crystal	space group	case	experimental value	theory	calculated band gap [eV]
TiZrO4	Pmc21	-	TiZrO4 (alloy, Pbcn): band gap 3.65 eV (diffuse reflectance at room temperature)	DFT (PBEsol)	2.76
Ba6Co2NiGe3	Cm	-	-	HSEsol	0.00
Ti2Mo2Pt	I4/mmm	-	-	r2SCAN meta-GGA	0.00
O8SiSnZn4	I-4	-	-	DD-RSH-CAM+SOC	5.46
CdCsF4Tl	I4mm	in the CsMgTlF4 lattice	-	evGW0@r²SCAN	6.01
AlBaGaSe4	Ama2	-	-	HSE06 hybrid DFT	3.40
CGeSi2	P-4m2	uniaxial ε_[100] = -1.5%, ε_⊥ = 0	-	DFT (PBEsol)	0.00
B4VZr2	Immm	biaxially strained by +1.2% in the (001) plane	-	HSE06 hybrid DFT	0.00
PtSi2	Fm-3m	-	-	revTPSS	0.00
MgSnN2 (magnesium tin nitride)	I-42d	uniaxial strain ε = +1% along [100]	unstrained MgSnN2 (alloy, Fm-3m): band gap 2.3 eV	DFT (PBEsol)	1.03
CuSe3SrY	P2_1/m	-	-	HSE06 hybrid DFT	1.55
C4CrHfSi2	P3m1	-	-	r²SCAN+rVV10	0.24
Hf2RuZr	P4mm	-	-	r²SCAN+SOC	0.00
MgSb2Sr2	Cmc2_1	uniaxial strain ε = -2.4% along [001]	-	HSE06 hybrid DFT	1.28
Al4Ta	R-3m	-	-	r2SCAN meta-GGA	0.00
HfZrCS	R3m	-	-	HSEsol+SOC	0.00
HTaTe2	R3m	-	-	HSE06+D3(BJ)	1.79
Fe2Pt3Co	C2/m	-	-	N12	0.00
Au2Ga2Se3Te	R3m	-	-	HSE06+D3(BJ)	0.00
GaMgPdZr	F-43m	-	-	MS2	0.00
beta-silicon nitride	-	applied [0001]–[1-100] shear of +2.25%	unstrained Si3N4 (amorphous): band gap 5.0 eV (298 K)	DFT-LDA	4.06
MgSe2Zn	R3m	+3% biaxial strain parallel to (0001), zero out-of-plane strain	-	HSE06 hybrid DFT	2.42
Hf4S5Se5Zr	P3m1	-	-	r2SCAN meta-GGA	0.57
BS (boron monosulfide)	Fmm2	in the BSe lattice	unstrained BS (rhombohedral layered r-BS, R-3m): band gap 3.1 eV (powder, 300 K, UV-visible absorption spectroscopy)	rev-vdW-DF2	1.60